## chalcopyrite magnesium silicon phosphide
r²SCAN+D4 results
atomic volume: 20.6 Å^3/atom
observed: volume 20.65 Å³/atom (diffraction)